DFT results

When ordered Sn0.125Ge0.25Si0.625 (P-42m, #111) (ε_[001] = +1%, uniaxial) is calculated with r²SCAN0, the calculated energy band gap is 1.5 eV.
We ran GGA-PBEsol on Mg3Au2Ag3 (P-62m, #189) (remark: without LO-TO splitting) and found that its maximum zone-center phonon frequency (no LO-TO splitting) is 289 cm^-1.
When Hf2AgCu (P4/mmm, #123) is calculated with GGA-PBEsol, the basal-plane ρλ is 5.829 10⁻¹⁶ Ω m² and the ρλ product along [001] is 11.85 10⁻¹⁶ Ω m².
We ran PET-OMat-S (machine-learned potential) on K2TlTaSe4 (I-42m, #121) (-1.2% (001) biaxial strain) and found that its mean atomic volume is 33 Å³/atom.
When PdSi2 (Fm-3m, #225) is calculated with LAK, the density of states within about 0.2 eV of the Fermi energy is 0.286 states/eV per atom and the Fermi velocity averaged over the Fermi surface is 8.186 10⁵ m/s.
We ran GGA-PBEsol on Ti6Al2O (Fm-3m, #225) and found that its lowest zone-centre optic mode frequency (negative when imaginary) is 168.2 cm^-1.
We ran GGA-PBEsol on AlB2-type zirconium diboride (P6/mmm, #191) and found that its heat of formation is -1.1 eV per atom. Experiment gives it a formation enthalpy of -322.59 kJ/mol (298 K).
When K7TaO6 (R3, #146) is calculated with r²SCAN+D3(BJ) (remark: doubtful: it includes the strain energy of another functional's geometry), the heat of formation is -1.9 eV per atom.
When Cu3Pt (I4/mmm, #139) is calculated with r²SCAN-L, the density of states within about 0.2 eV of the Fermi energy is 0.335 states/eV per atom and the Fermi velocity averaged over the Fermi surface is 7.376 10⁵ m/s.
When Ga4P2AsSb (I-42m) is calculated with r²SCAN+rVV10, the directionally averaged hole effective mass (harmonic mean) is 0.160 m₀.
When ordered Sn1.5Si1.5Pb (Amm2, #38) (at a pressure of 2 GPa) is calculated with DFT-LDA, the mean atomic volume is 28 Å³/atom.
When AgCuGa2Te2S2 (C2) is calculated with N12, the highest Γ-point phonon frequency of the simulation cell is 313.4 cm^-1.
When HfTaCSb (P63mc) is calculated with AM05, the mean atomic volume is 16 Å³/atom.
When MgMnCo2 (P4/mmm, #123) (-0.75% (001) biaxial strain) is calculated with TM, the mean atomic volume is 12 Å³/atom.
When LuScGa4S8 (C2/m, #12) is calculated with GGA-PBEsol, the lowest zone-centre optic mode frequency (negative when imaginary) is 46.06 cm^-1.
When Al2TeSe (P-6m2) is calculated with r²SCAN+D3(BJ), the electron effective mass is 0.55 m₀.
We ran HISS+SOC on ReSSe (P3m1) and found that its calculated energy band gap is 0.0 eV. In experiments on ReSSe (alloy, P-1), the optical gap is 1.39 eV (exciton peak in optical absorption).
We ran PBEsol+DMFT on rhombohedral bismuth ferrite (R3c, #161) (ε_[0001] = -1.5%, uniaxial) and found that its long-time d-shell moment in the paramagnet (maximum over sites) is 4.683 μB and its largest instantaneous d-shell moment m_inst is 4.712 μB.
We ran GGA-PBEsol on low-pressure magnesium boron nitride (uniaxial ε_[1-100] = +3%, ε⊥ = 0) (remark: doubtful) and found that its mean clamped-ion dielectric constant is 4.259 and its polarization-averaged long-wavelength refractive index is 2.064.
We ran modified Tersoff (force field) on silicon-III ((111) plane strained biaxially by +1%, remaining dimensions unchanged) and found that its total energy per atom referenced to zero strain is 2.321 meV atom⁻¹ and its half-trace of the in-plane stress tensor (compression negative) is 2.018 GPa.
When BaAuInGe2 (I4mm) is calculated with OFR2, the heat of formation is -0.5 eV per atom.
When Hg4MnSe2Te3 (Imm2, #44) is calculated with vdW-DF2 (remark: not the ground state), the density of states within about 0.2 eV of the Fermi energy is 0.074 states/eV per atom, the spin polarization near the Fermi level is 52.26 % and the maximum atom-resolved spin moment is 4.132 μB.
We ran HSE on A15 V3Au ((110) plane strained biaxially by +1.6%, remaining dimensions unchanged) and found that its lowest zone-centre optic mode frequency (negative when imaginary) is 101.6 cm^-1.
We ran AM05 on TiV2CN2 (P3m1, #156) (at the lattice parameters of TiW2CN2) and found that its density of states within about 0.2 eV of the Fermi energy is 0.772 states/eV per atom, its spin polarization near the Fermi level is -1.21 % and its maximum atom-resolved spin moment is 0.452 μB.
We ran PET-OMat-S+D3(BJ) (machine-learned potential) on LiMgTeI (R3m, #160) (remark: without LO-TO splitting) and found that its maximum zone-center phonon frequency (no LO-TO splitting) is 340 cm^-1.
When Rb2MoOBr5 (I4mm, #107) is calculated with r²SCAN (remark: without LO-TO splitting), the maximum zone-center phonon frequency (no LO-TO splitting) is 976 cm^-1.
When potassium niobate (KNbO3) (P4mm, #99) (ε_[001] = +2%, uniaxial) is calculated with GGA-PBEsol, the mean atomic volume is 13 Å³/atom. Experiment gives unstrained KNbO3 (P4mm) a volume of 12.98 Å³/atom (diffraction).
When BaAuZnGa2 (I-4m2) is calculated with DFT-LDA, the heat of formation is -0.5 eV per atom.
We ran GGA-PBEsol on L10 TaIr (uniaxial ε_[100] = +1.5%, ε⊥ = 0) and found that its lowest zone-centre optic mode frequency (negative when imaginary) is 120.7 cm^-1.
When CsPSSe2 (Immm, #71) (ε_[100] = -0.8%, uniaxial) is calculated with GGA-PBEsol, the mean atomic volume is 32 Å³/atom.
When germanium dioxide (GeO2) (C2/c, #15) is calculated with GGA-PBEsol, the highest Γ-point phonon frequency of the simulation cell is 925.0 cm^-1.
We ran N12 on CdO (R3m) and found that its mean atomic volume is 16 Å³/atom. As measured, CdO (Fm-3m) has a volume of 12.94 Å³/atom (diffraction).